Simulation summary

| compound | symmetry | system | functional | result | observed |
|---|---|---|---|---|---|
| Al3GaSb2As2 | Fmm2 | - | PET-OMAD-S (machine-learned potential) | lowest q = 0 optical phonon frequency ν<sub>opt</sub> (minus sign if imaginary) 71.56 cm^-1 | - |
| 15R-SiC | - | - | PBE | computed bandgap energy 0.00 eV | band gap = 2.99 eV (15-layer polytype, optical) |
| BiTeCl | P6<sub>3</sub>mc, no. 186 | +1.5% uniaxial strain along [0001] | rVV10 | lowest q = 0 optical phonon frequency ν<sub>opt</sub> (minus sign if imaginary) 19.36 cm^-1 | - |
| In<sub>2</sub>GaAs<sub>3</sub> | P3m1, no. 156 | - | r²SCAN | Hill shear modulus 32.49 GPa; isotropic Young's modulus in the Voigt–Reuss–Hill (VRH) scheme 82.70 GPa; elastic stiffness coefficient c<sub>11</sub> 108.2 GPa; elastic stiffness coefficient c<sub>12</sub> 38.22 GPa; elastic stiffness coefficient c<sub>13</sub> 32.81 GPa; elastic stiffness coefficient c<sub>33</sub> 121.9 GPa | - |
| ordered Cs<sub>0.5</sub>Rb<sub>0.5</sub> | P4/mmm, no. 123 | -1.2% biaxial strain in the (001) plane | SevenNet-l3i5 (machine-learned potential) | volume per atom 101.0 Å^3/atom | - |
| ordered Zr<sub>0.5</sub>Ti<sub>0.5</sub>O<sub>2</sub> | C2/m, no. 12 | +1.5% biaxial strain in the (010) plane | HSE03 | computed minimum direct energy gap 4.881 eV | unstrained Zr0.5Ti0.5O2 (alloy, Pbcn): band gap = 3.65 eV (diffuse reflectance at room temperature) |
| PtPd<sub>2</sub>NiGe<sub>4</sub> | Pm, no. 6 | -3% biaxial strain in the (001) plane | AM05 | computed bandgap energy 0.00 eV | - |
| ordered Si<sub>0.5</sub>Ge<sub>0.5</sub> | Pmma, no. 51 | +1.2% biaxial strain in the (100) plane | Tersoff (force field) | energy relative to the unstrained structure 3.471 meV/atom; average in-plane stress (tensile positive) 2.139 GPa | - |